DFT results

SCAN gives L10 PdFe (P4/mmm) (pressurized to 1.5 GPa) an electronic density of states near the Fermi level (within about 0.2 eV) of 0.609 states/eV per atom, a Fermi velocity averaged over the Fermi surface of 5.102 10⁵ m/s, a spin polarization P close to the Fermi level of -59.19 % and a largest local spin magnetic moment μ_spin of 3.222 μ_B. Experiment gives PdFe (P4/mmm) at ambient pressure an ordered moment of 3.01 μB (for Fe, extrapolated from room temperature to 0 K, by neutron diffraction).

r²SCAN gives monoclinic SnCdO3 (C2/m) an electron effective mass of 0.21 mₑ.

RPBE predicts that orthorhombic MgBaB8 (Pmn21) (same cell size and shape as CaMgB8) has a computed bandgap of 0.00 eV.

LDA gives MgAgAs-type SnNiHf (uniaxial strain ∥ [111]: -4.5%) an average volume per atom of 17.6 A^3/atom. As measured, unstrained SnNiHf (F-43m) has a volume of 18.76 Å³/atom (diffraction).